DFT results

HSE06 run on HfZrS4 [P-3m1], +3% biaxial strain in the (0001) plane finished: theoretical smallest valence-to-conduction band gap at the same k-point = 2.088 eV
PET-OMAD-S (machine-learned potential) run on Si5GeP8 [Pm] (remark: without LO-TO splitting) finished: ω_max(Γ) = 544 cm-1
PBEsol run on SnZn2SiO6 [R3], +3% biaxial strain in the (11-20) plane, other dimensions held finished: electron effective mass m* = 0.21 m_0
PBE+U run on NiSO3F [P21/c] finished: V/N = 13 Å³ per atom
GW (G0W0 from PBE) run on ZnMg3O4 [Pm-3m], +0.5% uniaxial strain along [110] finished: theoretical smallest valence-to-conduction band gap at the same k-point = 5.103 eV
LDA run on MgZnCl4 [C2/m] finished: theoretical Eg = 4.1 eV
PET-MAD-S 1.6 (machine-learned potential) run on Hg2STe [P3m1], -1% biaxial strain in the (0001) plane finished: V/N = 30 Å³ per atom
LDA run on NiCoTe2 [P-3m1] finished: electronic DOS in a window of about ±0.2 eV centered on the Fermi energy = 0.737 states/eV per atom, ⟨vF⟩ = 3.532 10⁵ m/s
MACE-MPA-0 (machine-learned potential) run on Sn3Si2Ge5 [R3m], -0.8% uniaxial strain along [0001] finished: V/N = 26 Å³ per atom
r2SCAN run on PdPt3Ge2Si2 [Pm], at 2 GPa finished: electronic DOS in a window of about ±0.2 eV centered on the Fermi energy = 0.241 states/eV per atom
LDA run on AlW [Cmmm], on the lattice of TiW (remark: without LO-TO splitting) finished: ω_max(Γ) = 352 cm-1
PBE run on TiBaO3 [P63/mmc] finished: V/N = 15 Å³ per atom [measured: TiBaO3 (R3m): volume 12.85 Å³/atom (diffraction)]